DFT results

| crystal | symmetry | case | method | remark | volume per atom [A^3/atom] | measured |
|---|---|---|---|---|---|---|
| Hf3TiO8 | I-42m | at 16 GPa | PET-OMAD-S+D3(BJ) (machine-learned potential) | - | 9.8 | - |
| Al1 In1 P2 | P$\bar{4}$m2 | uniaxial strain ε = +2% along [001] | PET-MAD-S 1.6 (machine-learned potential) | - | 23.1 | - |
| As2 B3 Ga1 N2 | Pmm2 | pressure: 8 GPa | DFT (LDA) | - | 11.7 | - |
| 2H-WSe2 | P63/mmc | at 3 GPa | MACE-MPA-0+D3(BJ) (machine-learned potential) | - | 19.7 | WSe2 (P63/mmc) at ambient pressure: volume = 20.15 Å³/atom (diffraction) |
| GeSi3O8 | P2/m | +2% biaxial strain in the (001) plane | rigid-ion Morse (force field) | - | 8.8 | - |
| germanium(IV) sulfide | P6$_{2}$22 | - | DFT (r2SCAN) | - | 29.2 | GeS2 (I-42d): volume = 22.88 Å³/atom (diffraction) |
| C2 La3 Sc3 Tl2 | P$\bar{4}$m2 | - | PET-MAD-S 1.6 (machine-learned potential) | - | 23.7 | - |
| matlockite-type SrFCl | - | - | DFT (PBEsol) | - | 19.2 | volume = 19.74 Å³/atom (diffraction) |
| O3 Pb1 Rb2 | Cmc2$_{1}$ | (001) plane strained biaxially by -3% | DFT (PBE) | - | 20.3 | unstrained O3 Pb1 Rb2 (Cmc21): volume = 20.34 Å³/atom (diffraction) |
| C2 Tl2 V3 Y3 | P$\bar{4}$m2 | - | DFT (PBE) | doubtful | 18.9 | - |
| C2 Si3 | Imm2 | pressure: 10 GPa | PET-MAD-S 1.6 (machine-learned potential) | - | 11.1 | - |
| As1 P1 Pb1 Zn1 | P3m1 | - | DFT (PBEsol) | - | 24.7 | - |